According to r²SCAN+rVV10, C3S2 in Cmce has a volume per atom of 20.5 Å³/atom.
At the r2SCAN meta-GGA level, a dilute Cu impurity in Ti3ScN4 in Cmmm shows a solution energy of Cu of 1.60 eV, a Cu dissolution enthalpy under solute-saturated conditions of 1.60 eV, a Cu solute misfit volume ΔV of 1.0 Å3 and a solution enthalpy difference (at saturation minus from the element) of 0.00 eV.
Experiment gives Sr2MgSi2O7 (P-421m) an optical gap of 7.29 eV (powder, 10 K, host exciton peak in synchrotron VUV excitation spectrum). According to G0W0 with spin-orbit coupling, Sr-åkermanite (Sr2MgSi2O7) in P-421m has a calculated E_gap of 7.73 eV.
At the r2SCAN meta-GGA level, AuHf3C2 in P63/mmc shows a minimum swap energy ΔE_swap over pairs of unlike atoms of 3.95 eV.
According to r2SCAN meta-GGA, the MnB4 (101) surface in Pnnm (remark: on (101), with the saddle 0.07 eV below the gas) has an Ea(H2O(g) dissociative adsorption, r2SCAN) of 0.00 eV.
According to r2SCAN meta-GGA, the (211) surface of Nd3Te4 in I-43d has an Ead of H using r²SCAN of -0.61 eV, a CO adsorption energy (r2SCAN) of -2.38 eV and a r2SCAN adsorption energy of H relative to that of CO of 1.77 eV.
According to G0W0 with spin-orbit coupling, La4O4S3 in Amm2 has a calculated E_gap of 3.94 eV.
At the r2SCAN meta-GGA level, V3Ni in Pm-3n shows a bulk elastic modulus of 202 GPa.
According to r²SCAN+rVV10, the zinc-blende MgTe (110) surface has an ionization potential (semilocal DFT) of 6.13 eV and a semilocal EA of 3.03 eV.
At the r2SCAN meta-GGA level, the (10-1) surface of Y5HfN6 in C2/m shows a γ_surf of 1.22 J/m².
According to r2SCAN meta-GGA, Pt3CoSi4 in P21/m (without spin polarization) has an E_f of -0.64 eV/atom.
According to r2SCAN meta-GGA, A15 PdV3 in Pm-3n has a bulk elastic modulus of 181 GPa.